As measured, FeNaCs2Cl6 (Fm-3m) has an ordered moment of 3.4 μB (for Fe, 1.5 K, neutron powder diffraction). Within vdW-DF3-opt2, double perovskite FeNaCs2Cl6 (No. 225) is found to have a Fe spin moment of 3.83 μB.
Within PBEsol, harmonic, on the crystal relaxed again in that, tetragonal BiOCl (P4/nmm) (remark: without LO-TO splitting) is found to have an ω_max(Γ) of 471 cm^-1.